HSE06 hybrid DFT predicts that Bi1 Ga2 Nb4 Rh4 Sb1 (I-4, no. 82) has an atomic volume of 18.6 Å³/atom.
r2SCAN meta-GGA gives VMo (Pm-3m) a ρ(300 K) of 5.8 μΩ cm.
r2SCAN meta-GGA predicts that Mg2CdO3 (P-3m1) (at 4 GPa) (remark: doubtful) has a c-axis κ_lat at 300 K of 10.43 W/mK.
DFT-LDA gives Hg1 Na2 S4 Si1 (I-42m, no. 121) (under uniaxial strain of -4.5% in the [110] direction) a computed electronic band gap of 1.23 eV.
As measured, unstrained TiS3 (P21/m) has a volume of 18.12 Å³/atom (293 K, diffraction). GFN1-xTB (tight binding) gives TiS3 (titanium trisulfide) (Cmcm, no. 63) (-1.5% (010) biaxial strain) (remark: doubtful: it relaxed to a cell whose proportions differ from the given one's by over 8%) an atomic volume of 15.8 Å³/atom.
rev-vdW-DF2 predicts that Rh1 Ta1 Zr2 (P4/mmm, no. 123) has an electronic density of states near the Fermi level (within about 0.2 eV) of 0.899 states/eV per atom and a mean carrier speed at the Fermi energy of 3.799 10⁵ m/s.
r2SCAN meta-GGA predicts that hafnon (hafnium silicate) (+3% (001) biaxial strain) has a strain energy per atom of 22.88 meV/atom and a mean in-plane stress σ∥ (positive = tensile) of 10.56 GPa.
WC gives Cd2GeSiP4 (I-4) an E_f of -0.15 eV per atom.